Computed values

## body-centered cubic tungsten
PBEsol, at 300 K with vibrations, on the crystal relaxed again in that results
mean atomic volume: 16 Å^3/atom
observed: volume = 15.85 Å³/atom (diffraction)

## manganese metasilicate clinopyroxene
r²SCAN results
cell length a: 9.537 Å
b: 9.301 Å
cell parameter along the c axis: 5.340 Å
unit-cell angle β: 102.33 degrees

## K<sub>2</sub>Hg<sub>3</sub>Sn<sub>2</sub>S<sub>8</sub> (space group Aea2)
HSE06, corrected for spin-orbit coupling results
formation energy from the elements: -0.6 eV atom⁻¹

## α-aluminum hydride
HSE results
theoretical smallest valence-to-conduction band separation at the same k-point: 3.64 eV
observed: optical gap = 3.72 eV (powder, UV-vis diffuse reflectance absorption edge)